{"formula": "Y5AuIn4", "sg": "P4/mmm", "xc": "OFR2", "remark": "doubtful: it includes the strain energy of another functional's geometry", "formation energy per atom [eV/atom]": -0.6}
{"formula": "NiRhF6", "sg": "P312", "xc": "r²SCAN-L", "remark": "doubtful: it includes the strain energy of another functional's geometry", "formation energy per atom [eV/atom]": -1.8}
{"formula": "wurtzite MgS", "sg": "P63mc", "xc": "RPA@r²SCAN", "remark": "doubtful: it includes the strain energy of another functional's geometry", "formation energy per atom [eV/atom]": -1.8, "measured": "MgS (Fm-3m): formation enthalpy = -347 kJ/mol, or -1.8 eV/atom (298 K)"}
{"formula": "C7H6N2", "sg": "P21", "xc": "rVV10", "formation energy per atom [eV/atom]": -0.1}
{"formula": "Ge4SSeTe2", "sg": "R3m", "case": "R3m order with 30% unlike pairs", "xc": "PET-MAD-S 1.6 (machine-learned potential)", "formation energy per atom [eV/atom]": -0.1}
{"formula": "BaSr3Hf4O12", "sg": "Amm2", "xc": "r²SCAN", "remark": "doubtful", "formation energy per atom [eV/atom]": -3.7}
{"formula": "IrSnTe4", "sg": "P2/m", "xc": "rVV10", "formation energy per atom [eV/atom]": -0.2}
{"formula": "Ta3TiCr2Pt2", "sg": "I4mm", "xc": "r²SCAN", "formation energy per atom [eV/atom]": -0.3}
{"formula": "InGaPSb", "sg": "P2221", "xc": "r²SCAN", "formation energy per atom [eV/atom]": -0.3}
{"formula": "SrPdAs2O6", "sg": "R3m", "xc": "MACE-MPA-0 (machine-learned potential)", "formation energy per atom [eV/atom]": -1.4}
{"formula": "TiCrIr6", "sg": "P-6m2", "xc": "rev-vdW-DF2", "remark": "doubtful: it includes the strain energy of another functional's geometry", "formation energy per atom [eV/atom]": -0.5}
{"formula": "Y4GeBiSe2", "sg": "Imma", "case": "Imma-type order, 46% pairs of dissimilar atoms", "xc": "PBEsol", "formation energy per atom [eV/atom]": -1.4}
{"formula": "Pd4NiAuIn6", "sg": "I4/mmm", "xc": "r²SCAN+rVV10", "formation energy per atom [eV/atom]": -0.4}
{"formula": "NiHgF6", "sg": "R-3", "xc": "PBEsol", "formation energy per atom [eV/atom]": -1.4}
{"formula": "AuZn5", "sg": "F-43m", "xc": "OFR2", "formation energy per atom [eV/atom]": 0.0}
{"formula": "AlBiTe", "sg": "Cmc21", "xc": "PET-OMat-S (machine-learned potential)", "formation energy per atom [eV/atom]": -0.1}
{"formula": "PdSn6", "sg": "P4/mmm", "xc": "LDA", "remark": "doubtful: it includes the strain energy of another functional's geometry", "formation energy per atom [eV/atom]": -0.1}
{"formula": "SrMg4Ge3", "sg": "P4/mmm", "xc": "PBEsol+D3(BJ)", "remark": "doubtful: it includes the strain energy of another functional's geometry", "formation energy per atom [eV/atom]": -0.4}
{"formula": "Cd4HfSiO8", "sg": "P2/m", "xc": "r²SCAN", "formation energy per atom [eV/atom]": -2.1}
{"formula": "CdB2Te4", "sg": "I422", "xc": "r²SCAN", "remark": "doubtful: it includes the strain energy of another functional's geometry", "formation energy per atom [eV/atom]": 0.2}
{"formula": "La2FeZnO6", "sg": "R-3", "xc": "HSE06", "remark": "doubtful: it includes the strain energy of another functional's geometry", "formation energy per atom [eV/atom]": -2.5}
{"formula": "Ti2Pt3Rh3", "sg": "R-3m", "xc": "r²SCAN", "formation energy per atom [eV/atom]": -0.8}
{"formula": "Ti2Ga", "sg": "Cmcm", "xc": "r²SCAN", "formation energy per atom [eV/atom]": -0.4, "measured": "Ti2Ga (P63/mmc): formation enthalpy = -117 kJ/mol (powder, 298 K, direct synthesis calorimetry)"}
{"formula": "SnMo2S4Te2", "sg": "Cm", "xc": "rVV10", "formation energy per atom [eV/atom]": -0.5}
{"formula": "ZrNi2Cd3", "sg": "P6/mmm", "xc": "r²SCAN", "formation energy per atom [eV/atom]": 0.1}
{"formula": "Ag3GeS4", "sg": "Pmn21", "xc": "r²SCAN", "formation energy per atom [eV/atom]": -0.2}
{"formula": "Ca2AlBiO6", "sg": "Fm-3m", "xc": "r²SCAN+rVV10", "formation energy per atom [eV/atom]": -2.5}
{"formula": "MnRh2Cd4", "sg": "P4/mmm", "xc": "r²SCAN+rVV10", "formation energy per atom [eV/atom]": -0.1}
{"formula": "Mg5Lu", "sg": "P4/mmm", "xc": "WC", "formation energy per atom [eV/atom]": 0.0}
{"formula": "GaAl4Sb2As3", "sg": "I-4m2", "xc": "r²SCAN", "formation energy per atom [eV/atom]": -0.4}
{"formula": "Zn3Sn2Se5", "sg": "I4/mmm", "xc": "PBEsol", "formation energy per atom [eV/atom]": -0.4}
{"formula": "V2Nb2S5Se3", "sg": "Pm", "case": "ferromagnetic", "xc": "SOGGA11", "remark": "doubtful: it includes the strain energy of another functional's geometry", "formation energy per atom [eV/atom]": -0.8}